Computed values

Al2As3In4P3 (Cm, No. 8) / HSE03 / calculated energy band gap: 1.0 eV
HfPtS6Zr, Vac_Hf^{0} defect in a sheet, 36-atom supercell, elemental reference states / DFT-PBE / E_form: 8.6 eV
MgO2Zn (010) surface (Cm, No. 8), 8.2 Å thick film / DFT-PBEsol / IP: 5.7 eV
TiFe, (110) film, about 12 Å thick / AM05 / work function Φ: 4.0 eV
Cd5S3SeTe (R3m) / DFT (r2SCAN) (remark: doubtful: the gap is so narrow that the bands may be inverted) / directionally averaged hole effective mass (harmonic mean): 0.278 m0
Na6Sn2Zn (010) surface (C2/m, No. 12), 5.5 Å thick film / PBE+D3(BJ) (remark: doubtful: it includes the strain energy of another functional's geometry) / surface formation energy: 0.4 J/m2
zinc-blende cadmium telluride (110) surface (F-43m, No. 216), 6.9 Å thick film / DFT (r2SCAN) (remark: doubtful: it includes the strain energy of another functional's geometry) / surface formation energy: 0.3 J/m2
nickel monosilicide, (001) surface slab, ~8 Å thick / DFT (LDA) / density of states N(E) averaged over approximately EF ± 0.2 eV: 0.401 states/eV per atom
ferroelectric lithium tantalate (11-20) surface, 7.7 Å thick film / DFT-PBEsol / IP: 7.0 eV
chromium tribromide (R-3, No. 148) / HSEsol / net spin moment: 0.8 μB per atom [expt.: saturation moment per atom 0.75 μB]
CdMg5S2Se4 (Cm, No. 8) / DFT (LDA) / directionally averaged hole effective mass (harmonic mean): 0.557 m0 / E_mix (ref. Cd3Se2S and Mg3Se2S, both Cmc21): 2.542 meV atom⁻¹
strontium monosilicide (Cmcm, No. 63) / PBE+D4 / density of states N(E) averaged over approximately EF ± 0.2 eV: 0.371 states/eV per atom
InN3ScY, (010) surface slab, ~7 Å thick, indexed on the ordered crystal's axes / vdW-DF-C09 / electron affinity χ: 2.7 eV
β-silicon nitride (0001) surface, 7.3 Å thick film / HSE06@PBE / calculated Eg^dir: 3.263 eV [expt.: bulk Si3N4 (Fd-3m): band gap 5.05 eV]
iron monoboride (Pnma, No. 62) / DFT-PBEsol / cell length a: 5.319 Å / b-axis length: 2.936 Å / c lattice constant: 3.954 Å / calculated density: 7.171 g/cm³ / mean nearest-neighbour distance: 1.953 Å / shortest interatomic contact: 1.790 Å [expt.: a = 5.493 Å (polycrystal, XRD, on the paper's own axes), density 6.75 g/cm³]
zinc iodide, S_I defect in a sheet, 1/24 substitution / DFT (r2SCAN) / IP: 6.3 eV